Calculated properties

When BaLa$_{2}$Se$_{4}$ [Fd$\bar{3}$m] is calculated with PBEsol, the volume is 36.5 Å³/atom. When YScLu$_{4}$Ta$_{2}$O$_{14}$ [C2/m] is calculated with r2SCAN, the mean distance from Y to its 8 nearest neighbours is 2.462 Å and the mean distance from Sc to its 8 nearest neighbours is 2.392 Å. When Cs$_{2}$SrCdCl$_{6}$ [Fm$\bar{3}$m] (ε$_{biax}$ = -0.8% in the (110) plane) is calculated with r2SCAN, the lowest optical phonon at the zone centre (negative if imaginary) is -30.27 cm⁻¹, the mean electronic relative permittivity is 2.740 and the long-wavelength refractive index (mean over directions) is 1.655. We ran r2SCAN on NaLiSnF$_{6}$ [P312] (lattice fixed to that of NaLiTiF$_{6}$) and found that its lowest optical phonon at the zone centre (negative if imaginary) is 103.2 cm⁻¹, its mean electronic relative permittivity is 2.091, its long-wavelength refractive index (mean over directions) is 1.446 and its birefringence (extraordinary less ordinary index) is -0.002. When LaCu$_{2}$BiO$_{2}$S$_{2}$ [P4mm] (lattice fixed to that of LaCu$_{2}$BiO$_{2}$Se$_{2}$) is calculated with PBEsol, the lowest optical phonon at the zone centre (negative if imaginary) is 33.66 cm⁻¹. When Mg$_{2}$SeS [P4/nmm] (m/n superlattice, m = 2, n = 2) is calculated with PET-OMat-S (machine-learned potential), the volume is 19.4 Å³/atom. We ran LDA on MgZn$_{4}$S$_{5}$ [I$\bar{4}$] and found that its elastic Debye temperature is 343.6 K. When Nb$_{5}$Pd [Cmmm] (ε$_{biax}$ = -1% in the (010) plane) is calculated with r2SCAN, the volume is 17.3 Å³/atom. When strontium molybdate [C2/c] is calculated with PBEsol (remark: doubtful: it relaxed to a cell whose proportions differ from the given one's by over 8%), the calculated band gap is 2.74 eV. We ran PBEsol on barium disulfide [I4/mcm] (remark: without LO-TO splitting) and found that its highest zone-center phonon is 474 cm-1. In experiments on BaS2 (C2/c), the highest zone-centre phonon is 474 cm⁻¹ (nanostructure, Raman). When PtPd$_{3}$ [P$\bar{6}$m2] is calculated with HSE06, the density of states within about 0.2 eV of the Fermi level is 1.355 states/eV per atom and the mean Fermi velocity is 3.517 10⁵ m/s. We ran r2SCAN on TaIrGe [F$\bar{4}$3m] (ε$_{biax}$ = -2% in the (110) plane) and found that its static dielectric constant is 23.5. When tetragonal zirconium dioxide is calculated with PBEsol (remark: doubtful: two programs disagree under PBEsol), the static dielectric constant is 51.7. As measured, it has a static permittivity of 26 (tetragonal, ceramic, 298 K, at 100 kHz). When HfZr$_{5}$Rh$_{4}$Cu$_{2}$ [I4mm] ((110) biaxial strain, ε$_{∥}$ = +4.5%, ε$_{⊥}$ = 0) is calculated with PET-OMat-S (machine-learned potential) (remark: without LO-TO splitting), the highest zone-center phonon is 170 cm-1. We ran PET-MAD-S 1.6 (machine-learned potential) on Ta2Zr5 [I4/mmm] and found that its elastic constant C44 is 45.48 GPa, its Poisson's ratio (Hill average) is 0.339, its longitudinal speed of sound in a polycrystal is 3.760 km/s, its transverse speed of sound in a polycrystal is 1.856 km/s and its elastic Debye temperature is 221.7 K. When VWGe [P$\bar{6}$2m] is calculated with PET-OMAD-S (machine-learned potential), the lowest optical phonon at the zone centre (negative if imaginary) is 70.53 cm⁻¹. When BaCdSe2O6 [R-3] (fixed BaSrSe2O6 cell) is calculated with r²SCANh+SOC, the calculated band gap is 4.67 eV. We ran HISS on dicopper tin trisulfide [Imm2] (remark: doubtful) and found that its calculated band gap is 1.16 eV. We ran DD-r²SCANH on Ag$_{2}$PtF$_{6}$ [R$\bar{3}$] (shear strain of +2.25% between the [1$\bar{1}$00] and [0001] directions) and found that its calculated band gap is 6.20 eV. When MnZn5 [Cmmm] is calculated with r2SCAN, the lowest optical phonon at the zone centre (negative if imaginary) is 119.8 cm⁻¹. When Rb$_{6}$OTe$_{2}$ [Fm$\bar{3}$m] is calculated with MACE-MPA-0 (machine-learned potential), the bulk modulus is 11 GPa. When Cd$_{2}$Au$_{3}$Si [R$\bar{3}$m] is calculated with PBEsol, the volume is 18.0 Å³/atom. We ran MACE-MPA-0+D3(BJ) (machine-learned potential) on KBe$_{4}$As$_{3}$ [P4/mmm] and found that its elastic constant C44 is 33.78 GPa, its Poisson's ratio (Hill average) is 0.271, its longitudinal speed of sound in a polycrystal is 5.485 km/s, its transverse speed of sound in a polycrystal is 3.075 km/s and its elastic Debye temperature is 400.4 K. We ran r2SCAN on V$_{2}$In [I4/mmm] (remark: without LO-TO splitting) and found that its highest zone-center phonon is 304 cm-1.